First-principles data

Calculations on tetragonal Mo2RuNi in P4/mmm with r2SCAN yield a phonon contribution to the basal-plane electrical resistivity at 300 K of 13.64 uOhm cm, a ρph(300 K) along c of 12.32 uOhm cm, an electron-phonon coupling constant λ of 0.546 and an average distance an electron travels between collisions at 300 K of 6.998 nm.
With r2SCAN, we obtain for tetragonal PtCuIn4 in I422 a phonon contribution to the basal-plane electrical resistivity at 300 K of 13.30 uOhm cm, a ρph(300 K) along c of 15.46 uOhm cm, an electron-phonon coupling constant λ of 0.590 and an average distance an electron travels between collisions at 300 K of 8.442 nm.
With r2SCAN, we obtain for EuGe2-type barium silicide a phonon contribution to the basal-plane electrical resistivity at 300 K of 27.68 uOhm cm, a ρph(300 K) along c of 48.34 uOhm cm, an electron-phonon coupling constant λ of 0.348 and an average distance an electron travels between collisions at 300 K of 9.123 nm.
Calculations on trigonal IrRh2 in P-3m1 with r2SCAN yield a phonon contribution to the basal-plane electrical resistivity at 300 K of 5.175 uOhm cm, a ρph(300 K) along c of 5.777 uOhm cm, an electron-phonon coupling constant λ of 0.405 and an average distance an electron travels between collisions at 300 K of 7.831 nm.
Calculations on rhombohedral MgLaCuAu in R3m (at the lattice parameters of MgLaPtAu) with r2SCAN yield a phonon contribution to the basal-plane electrical resistivity at 300 K of 20.73 uOhm cm, a ρph(300 K) along c of 59.48 uOhm cm, an electron-phonon coupling constant λ of 0.575 and an average distance an electron travels between collisions at 300 K of 5.197 nm.
Calculations on LaCuAlSi2 in I4mm (on the lattice of LaPtAlSi2) with r2SCAN yield a phonon contribution to the basal-plane electrical resistivity at 300 K of 16.77 uOhm cm, a ρph(300 K) along c of 62.73 uOhm cm, an electron-phonon coupling constant λ of 0.481 and an average distance an electron travels between collisions at 300 K of 8.847 nm.
Calculations on fcc palladium (under biaxial strain of +1.5% in the (111) plane) with r2SCAN yield a phonon contribution to the basal-plane electrical resistivity at 300 K of 10.33 uOhm cm, a ρph(300 K) along c of 9.573 uOhm cm, an electron-phonon coupling constant λ of 0.424 and an average distance an electron travels between collisions at 300 K of 7.346 nm. As measured, unstrained Pd (fcc, Fm-3m) has a resistivity of 10.8 μΩ cm (273 K).
Calculations on rock-salt zirconium mononitride (under biaxial strain of +1.5% in the (111) plane) with PBEsol yield a phonon contribution to the basal-plane electrical resistivity at 300 K of 12.33 uOhm cm, a ρph(300 K) along c of 12.05 uOhm cm, an electron-phonon coupling constant λ of 0.707 and an average distance an electron travels between collisions at 300 K of 5.772 nm. When unstrained ZrN (Fm-3m) is measured, the electron–phonon coupling constant is 0.6266 (by McMillan's formula). When unstrained ZrN (cubic, Fm-3m) is measured, the resistivity is 21.1 μΩ cm. When unstrained ZrN (rock-salt, Fm-3m) is measured, the resistivity is 13.6 μΩ cm (bulk, approximate).
Calculations on hexagonal V2AlO in P63/mmc with r2SCAN yield a phonon contribution to the basal-plane electrical resistivity at 300 K of 41.17 uOhm cm, a ρph(300 K) along c of 448.5 uOhm cm, an electron-phonon coupling constant λ of 0.248 and an average distance an electron travels between collisions at 300 K of 3.054 nm.
With r2SCAN, we obtain for trigonal Nb4VMo in P-3m1 a phonon contribution to the basal-plane electrical resistivity at 300 K of 28.21 uOhm cm, a ρph(300 K) along c of 26.38 uOhm cm, an electron-phonon coupling constant λ of 1.139 and an average distance an electron travels between collisions at 300 K of 2.614 nm.
Calculations on tetragonal SrRuNiSi2 in I-4m2 with r2SCAN yield a phonon contribution to the basal-plane electrical resistivity at 300 K of 22.35 uOhm cm, a ρph(300 K) along c of 18.21 uOhm cm, an electron-phonon coupling constant λ of 0.277 and an average distance an electron travels between collisions at 300 K of 9.728 nm.
With r2SCAN, we obtain for Rh3In2S2 in R-3m a phonon contribution to the basal-plane electrical resistivity at 300 K of 62.66 uOhm cm, a ρph(300 K) along c of 55.92 uOhm cm, an electron-phonon coupling constant λ of 0.454 and an average distance an electron travels between collisions at 300 K of 3.691 nm.
Calculations on tetragonal YScAg in I4mm with r2SCAN (remark: doubtful) yield a phonon contribution to the basal-plane electrical resistivity at 300 K of 136.7 uOhm cm, a ρph(300 K) along c of 185.2 uOhm cm, an electron-phonon coupling constant λ of 1.366 and an average distance an electron travels between collisions at 300 K of 1.161 nm.
Calculations on trigonal AgCu3Pt2 in P3m1 with r2SCAN yield a phonon contribution to the basal-plane electrical resistivity at 300 K of 3.268 uOhm cm, a ρph(300 K) along c of 4.675 uOhm cm, an electron-phonon coupling constant λ of 0.163 and an average distance an electron travels between collisions at 300 K of 26.66 nm.
Calculations on tetragonal BaPtSn3 in I4mm with r2SCAN yield a phonon contribution to the basal-plane electrical resistivity at 300 K of 19.58 uOhm cm, a ρph(300 K) along c of 26.90 uOhm cm, an electron-phonon coupling constant λ of 0.333 and an average distance an electron travels between collisions at 300 K of 10.65 nm.
With PBEsol, we obtain for rhombohedral SrAg2Al in R3m (at the lattice parameters of SrAg2Zn) a phonon contribution to the basal-plane electrical resistivity at 300 K of 12.60 uOhm cm, a ρph(300 K) along c of 63.48 uOhm cm, an electron-phonon coupling constant λ of 0.465 and an average distance an electron travels between collisions at 300 K of 7.226 nm.